Computed values

α-cristobalite SiO2, under biaxial strain of -1% in the (110) plane / r2SCAN meta-GGA (remark: without LO-TO splitting) / highest zone-center phonon frequency 1194 cm-1; vs expt.: unstrained SiO2 (P41212): highest zone-centre phonon 1196 cm⁻¹ (powder, infrared spectroscopy)
BeMgCd2Te4 (P-42m), under biaxial strain of +1.6% in the (001) plane / r2SCAN meta-GGA (remark: without LO-TO splitting) / highest zone-center phonon frequency 382 cm-1
In4SSe3Te2 (R3m) / HSE06+D3(BJ) / formation energy -0.5 eV/atom
CoSnO3 (R-3) / DFT-LDA / net magnetic moment 0.6 μB/atom
Mo5Al (Cmmm) / HSE06 hybrid DFT / elastic Debye temperature 415.9 K
Sc2TiCo3 (P2/m) / DFT (PBEsol) / net magnetic moment 0.2 μB/atom
Sc2ZrIn (Pmm2) / r2SCAN meta-GGA / electron-phonon coupling constant λ 0.309 / electrons' mean free path at 300 K 5.218 nm
CuAgZnSiSe4 (I-4) / sX-LDA / energy of mixing from Cu2ZnSiSe4 and Ag2ZnSiSe4 in the I-42m structure 6.277 meV/atom